Simulation summary

Calculations on zinc-blende InSb (F-43m) with PBE yield an a of 6.637 Å, a theoretical density of 5.374 g/cm³, an average nearest-neighbor distance of 2.874 Å and an average distance d$_{avg}$ from Sb to the 4 nearest atoms of 2.874 Å. Experimentally, InSb (F-43m) has a = 6.479 Å (298 K) and a density of 5.8 g/cm³ (zincblende, 300 K).
With PBE+D3(BJ), we obtain for Cl incorporated on the S sublattice (Cl$_{S}$) in trigonal TaMoSSe$_3$ (P3m1) (sublattice concentration 1/4) an a of 3.318 Å, a lattice constant c of 12.58 Å, a mean dopant–neighbour distance over the 3 closest atoms of 2.567 Å and a lattice volume change on a per-atom basis of 0.426 %.
Calculations on rhombohedral antimony (R$\bar{3}$m) with PBEsol yield an a of 4.324 Å, a lattice constant c of 11.04 Å, a theoretical density of 6.785 g/cm³, an average nearest-neighbor distance of 2.933 Å and a minimum atomic pair distance r$_{min}$ of 2.933 Å. Experiment gives it a = 4.31, c = 11.279 Å (powder, 298 K) and a density of 6.68 g/cm³ (α).
Calculations on hexagonal Ti$_2$PBr (P$\bar{6}$m2) with PBE yield an a of 3.370 Å, a lattice constant c of 6.933 Å, a theoretical density of 5.031 g/cm³, an average nearest-neighbor distance of 2.543 Å and a minimum atomic pair distance r$_{min}$ of 2.476 Å.
Calculations on trigonal SnGe$_2$Se$_2$Te (P3m1) with PBE yield an a of 4.147 Å and a lattice constant c of 10.71 Å.
With PBEsol, we obtain for Bi incorporated on the Te sublattice (Bi$_{Te}$) in rhombohedral ordered PbS$_{0.5}$Te$_{0.5}$ (R$\bar{3}$m) (sublattice concentration 1/7) an a of 4.359 Å, a lattice constant c of 21.36 Å, a mean dopant–neighbour distance over the 6 closest atoms of 3.188 Å and a lattice volume change on a per-atom basis of -0.087 %.
Calculations on tetragonal Pb$_2$ZrSnO$_6$ (P4mm) with PBEsol yield an a of 4.118 Å, a theoretical density of 8.505 g/cm³, an average nearest-neighbor distance of 2.139 Å and an average distance between each Sn atom and its closest neighbour of 1.987 Å.
With PBE+D3(BJ), we obtain for Br incorporated on the Se sublattice (Br$_{Se}$) (next to 3 Ga) in hexagonal ordered In$_{0.5}$Ga$_{0.5}$Se (P6$_3$mc) (-1.5% equibiaxial strain parallel to (0001), Br doping level 25%) an a of 3.832 Å, a lattice constant c of 16.63 Å, a mean dopant–neighbour distance over the 3 closest atoms of 2.783 Å and a lattice volume change on a per-atom basis of 0.567 %.
Calculations on Br incorporated on the Se sublattice (Br$_{Se}$) in ullmannite-type PdSbSe (sublattice concentration 1/8) with PBEsol yield an a of 6.337 Å, a mean dopant–neighbour distance over the 4 closest atoms of 2.727 Å and a lattice volume change on a per-atom basis of 1.191 %.
With PBEsol, we obtain for In incorporated on the Sn sublattice (In$_{Sn}$) (next to 3 Ge and 1 Sn) in trigonal ordered Sn$_{0.5}$Si$_{0.125}$Ge$_{0.375}$ (P3m1) (doped with 25% indium, biaxially strained by +3% in the ordered crystal's own (0001) plane) an a of 4.414 Å, a lattice constant c of 14.04 Å, a mean dopant–neighbour distance over the 4 closest atoms of 2.716 Å and a lattice volume change on a per-atom basis of 0.677 %.
Calculations on Sc incorporated on the Ti sublattice (Sc$_{Ti}$) in tetragonal GeTiO$_4$ (P$\bar{4}$2$_1$m) (sublattice concentration 1/4) with r2SCAN yield an a of 4.523 Å, a lattice constant c of 5.947 Å, a mean dopant–neighbour distance over the 6 closest atoms of 2.066 Å and a lattice volume change on a per-atom basis of 2.297 %.
Calculations on trigonal Zn$_4$SSe$_2$Te (P3m1) with PBE yield an a of 4.081 Å and a lattice constant c of 13.40 Å.
Calculations on rhombohedral NiO (nickel oxide) (R$\bar{3}$m) with PBE yield an a of 2.971 Å and a lattice constant c of 7.216 Å. As measured, it has a = 4.18 Å (NaCl type, rhombohedrally distorted).
With PBEsol, we obtain for Cd incorporated on the Ga sublattice (Cd$_{Ga}$) in alpha-gallium oxide (12.5% Cd substitution) an a of 5.077 Å, a lattice constant c of 13.66 Å, a mean dopant–neighbour distance over the 6 closest atoms of 2.224 Å and a lattice volume change on a per-atom basis of 4.414 %.
With PBEsol, we obtain for triclinic ordered Ge$_{0.625}$Si$_{0.375}$ (P1) an a of 3.957 Å, a b-axis length of 6.840 Å and a lattice constant c of 6.848 Å.
With r2SCAN, we obtain for trigonal Rb$_2$ZnNiCl$_6$ (P$\bar{3}$) an a of 7.012 Å and a lattice constant c of 5.946 Å.
With PBE, we obtain for S incorporated on the As sublattice (S$_{As}$) in rhombohedral AgBiAsI (R3m) (14.3% S substitution) an a of 4.246 Å, a lattice constant c of 22.26 Å, a mean dopant–neighbour distance over the 6 closest atoms of 2.936 Å and a lattice volume change on a per-atom basis of -1.278 %.
With PBE+D3(BJ), we obtain for Zn incorporated on the Ga sublattice (Zn$_{Ga}$) in β-gallium selenide (doped at 1 in 16, biaxially strained by -0.8% in the (0001) plane) an a of 3.737 Å, a lattice constant c of 15.83 Å, a mean dopant–neighbour distance over the 4 closest atoms of 2.429 Å and a lattice volume change on a per-atom basis of -2.060 %.
With PBEsol, we obtain for N incorporated on the O sublattice (N$_{O}$) in rutile titanium dioxide (sublattice concentration 1/16) an a of 4.602 Å, a lattice constant c of 2.950 Å, a mean dopant–neighbour distance over the 3 closest atoms of 1.989 Å and a lattice volume change on a per-atom basis of 0.680 %.
With PBEsol, we obtain for orthorhombic ordered Ta$_{1.5}$Nb$_{1.5}$Sn (Pmm2) an a of 5.200 Å, a b-axis length of 5.321 Å and a lattice constant c of 5.257 Å.
Calculations on vanadium incorporated on the Ti sublattice in tetragonal HfZr$_2$TiO$_8$ (I$\bar{4}$) (sublattice concentration 1/4) with r2SCAN yield an a of 5.025 Å, a lattice constant c of 10.45 Å, a mean dopant–neighbour distance over the 4 closest atoms of 1.826 Å and a lattice volume change on a per-atom basis of -0.010 %.
Calculations on vanadium incorporated on the Ti sublattice in B27 titanium monosilicide (25% V substitution) with PBE yield an a of 6.419 Å, a b-axis length of 3.639 Å, a lattice constant c of 4.960 Å, a mean dopant–neighbour distance over the 7 closest atoms of 2.575 Å and a lattice volume change on a per-atom basis of -2.951 %.
Calculations on Al incorporated on the Cd sublattice (Al$_{Cd}$) in cubic spinel cadmium chromite (sublattice concentration 1/4) with r2SCAN yield an a of 8.560 Å, a mean dopant–neighbour distance over the 4 closest atoms of 1.837 Å and a lattice volume change on a per-atom basis of -2.657 %.
With PBEsol, we obtain for cubic Cs$_2$SnI$_6$ (cesium tin(IV) iodide) (Fm$\bar{3}$m) an a of 11.54 Å. Experiment gives Cs2SnI6 (Fm-3m) a = 11.642 Å (cubic K2PtCl6 type, 300 K, powder XRD).